DFT results

According to GGA-PBE, substitutional nitrogen on the oxygen site (N_O) (next to 1 Mo) in ordered W0.5Mo0.5O3 [P4/n] (4.17% N) has a computed widest gap near the Fermi level of 0.373 eV and a computed gap between filled and empty levels of 0.000 eV. At the GGA-PBE level, Sn substituting for Sb in FeSb3 [Im-3] (1 in 24) shows a density of states within about 0.4 eV of the Fermi level of 0.731 states/eV per atom, a spin polarisation near the Fermi level of -58.31 %, a net spin moment of the cell of 6.616 μB and a largest spin moment on one atom of 1.002 μB. According to PET-MAD-S 1.6 (machine-learned potential), a sheet of WMoTe4 [Pm] (1 layer) (remark: doubtful: it includes the strain energy of another functional's geometry) has a formation energy of -0.2 eV/atom. According to GGA-PBE, substitutional nickel on the silicon site (Ni_Si) (site 1 of 2) in ordered Ba0.5Sr0.5Si2 [P-3m1] (1 in 16) has a lattice constant a of 4.061 Å, a lattice constant c of 10.10 Å, a mean distance from the doped site to its 3 nearest neighbours of 2.207 Å and a change in volume per atom of -2.021 %. At the PBE+D3(BJ) level, a sheet of rhombohedral WS2 (1 layer) shows a mean distance to the nearest neighbour of 2.411 Å, a height between the outermost atoms of 3.155 Å and a lattice constant a of 3.158 Å. According to r²SCAN, a (001) film of MgHg2 (about 14 Å thick (on the ordered crystal's own axes), with Ag for the outermost Hg) has a density of states within about 0.2 eV of the Fermi level of 0.374 states/eV per atom. At the SevenNet-l3i5+D3(BJ) (machine-learned potential) level, a sheet of WMoSe3Te [C2/m] (2 layers) shows a cleavage energy of 0.6 J/m2. According to RPBE, a sheet of TaRhTe3S has a work function of 4.2 eV. At the GGA-PBEsol level, the (11-20) surface plane of Si3GeSn2 [P3m1] (8.3 Å film, hydrogen-capped) shows an electron affinity of 3.4 eV. At the HSE06@PBE level, the (010) surface plane of fergusonite LaNbO4 [C2/c] (17.1 Å film) shows an ionization potential of 8.1 eV. At the r²SCAN level, ordered WTaSe0.5S0.5Te3 [Pm] (remark: doubtful: it includes the strain energy of another functional's geometry) shows an energy of mixing from WTaSeTe3 and WTaSTe3 in the Pm structure of 2.032 meV/atom. According to GGA-PBEsol, a sheet of VS2 has a density of states within about 0.4 eV of the Fermi level of 0.559 states/eV per atom, a spin polarisation near the Fermi level of -0.97 % and a largest spin moment on one atom of 0.337 μB. At the PBE0@PBE level, the (110) surface plane of HfSnS4 [Imma] (7.7 Å film) shows a computed smallest direct gap of 2.524 eV. Measurements on BN (hexagonal layered, P63/mmc) find a smallest direct gap of 6.36 eV (film, 300 K, photocurrent excitation spectroscopy). According to DFT-LDA, BN [P-6m2] has a computed smallest direct gap of 4.222 eV. According to GGA-PBEsol, Nb2CO2Se [P2_1] has a volume of 15 Å³/atom. According to r²SCAN, the (11-20) surface plane of HfSiC2 [R3m] (4.9 Å film) has an electron affinity of 3.6 eV. According to PET-MAD-S 1.6 (machine-learned potential), Ca6Ag6SbAsP4 [P-6] has a bulk modulus of 65 GPa. Measurements on the (110) surface of GaP (F-43m) find an ionisation energy of 6.01 eV ((110) face). According to GGA-PBE, the (110) surface plane of zinc blende GaP (9.6 Å film) has an ionization potential of 5.3 eV. According to PET-OMat-S+D3(BJ) (machine-learned potential), ordered In0.5Ga0.5S [P-3m1] has a formation energy of -0.6 eV/atom. According to PBE+D3, the (11-20) surface of InAlO3 [R3c] (10.4 Å film) has an electron affinity of 5.0 eV. At the PBEsol+D3 level, N substituting for O (5-fold site) in Sr2CuTeO6 [I4/m] (16.7% N) (remark: doubtful: the moment doesn't fit the electron count, so bands are partly filled on this k-mesh) shows a net spin moment of the cell of 1.844 μB and a largest spin moment on one atom of 0.559 μB. At the SevenNet-l3i5 (machine-learned potential) level, ZrCo6Ge6 [P6/mmm] shows a formation energy of -0.4 eV/atom. In the lab, bulk W0.5Mo0.5Se2 (alloy, P63/mmc) shows a smallest direct gap of 1.6 eV (80 K, reflectance). At the DFT-LDA level, a sheet of ordered W0.5Mo0.5Se2 [C2/m] (1 layer) shows a computed smallest direct gap of 1.533 eV. According to r2SCAN+rVV10, a sheet of SnBiSbTe4 [R3m] (1 layer) (remark: doubtful: it includes the strain energy of another functional's geometry) has a formation energy of -0.2 eV/atom. At the PW91 level, the (001) surface plane of TiSe [Pnma] (9.4 Å film) (remark: doubtful: it includes the strain energy of another functional's geometry) shows a surface energy of 1.0 J/m2. At the BLYP+D3 level, a neutral vacancy on the oxygen sublattice (V_O) (site 4 of 4) in Mg4Zn3O7 [C2/m] (56-atom cell) shows a computed widest gap near the Fermi level of 2.096 eV and a computed gap between filled and empty levels of 2.096 eV. At the rev-vdW-DF2 level, a sheet of FeCl2 [R-3m] (3 layers) shows a density of states within about 0.2 eV of the Fermi level of 0.803 states/eV per atom, a spin polarisation near the Fermi level of -100 % and a largest spin moment on one atom of 3.498 μB. At the r2SCAN+D3(BJ) level, a sheet of SnHgSe2 [Cm] (4 layers) (remark: doubtful) shows an electron affinity of 4.8 eV. At the GGA-PBEsol level, a neutral vacancy on the oxygen sublattice (V_O) in Bi2O2Se [I4/mmm] (25-atom cell, from the pure elements) shows a formation energy of 3.3 eV. According to GGA-PBEsol, ordered Mg0.5Cd0.5Sn0.5Ge0.5O3 [R3] has a hole mass (harmonic mean over directions) of 2.344 m_e and an energy of mixing from MgCdSn2O6 and MgCdGe2O6 in the R3 structure of 12.01 meV/atom. At the r²SCAN level, the (001) surface plane of AgReO4 [I4_1/a] (5.7 Å film) shows a computed smallest direct gap of 2.384 eV. In the lab, Sn (I41/amd) shows a mean surface energy of 0.68 J/m² (at the melting point). According to PET-OMAD-S (machine-learned potential), the (111) surface plane of fcc Sn (8.2 Å film) has a surface energy of 0.4 J/m2.